Compound  Space group  Case  Functional  Remark  Theoretical E_g [eV]  experiment
CsAgO  I4/mmm  -  mBJ  -  2.59  -
ordered Mg0.5Zn0.5O  R-3m, No. 166  -  PBE0@PBE  -  5.19  Mg0.5Zn0.5O (alloy, P63mc): band gap = 4.5 eV (film)
Al5AsSb4  R3m  (11-20) surface, 8.6 Å film  DFT (PBEsol)  -  0.69  -
dipotassium tungstate  C2/m, No. 12  -  HSE06@PBE  -  6.18  -
Ta3SiGe5  C2  -  DFT (r2SCAN)  -  0.00  -
In2Cu2STe2Se  P1, No. 1  -  DFT (PBE)  doubtful: the gap is so narrow that the bands may be crossed or inverted  0.04  -
chalcopyrite copper aluminum disulfide  -  -  hybrid DFT (HSE06)  -  3.00  band gap = 3.5 eV (chalcopyrite)
InGaSe2  Pm  sheet, 1 layer  DFT (LDA)  -  1.50  -
InGaS2  R3m  sheet, 4 layers  HSE06@PBE  -  1.65  -
(11-20)-oriented CuLiClBr surface  P3m1, No. 156  thickness t = 11.6 Å  r²SCAN+D3(BJ)  -  2.68  -
beta-FeB  Pnma  -  DFT (r2SCAN)  -  0.00  band gap = 0 eV (a metal, no gap)
Zn4Hg5S3Te6  P1  -  rSCAN  -  0.00  -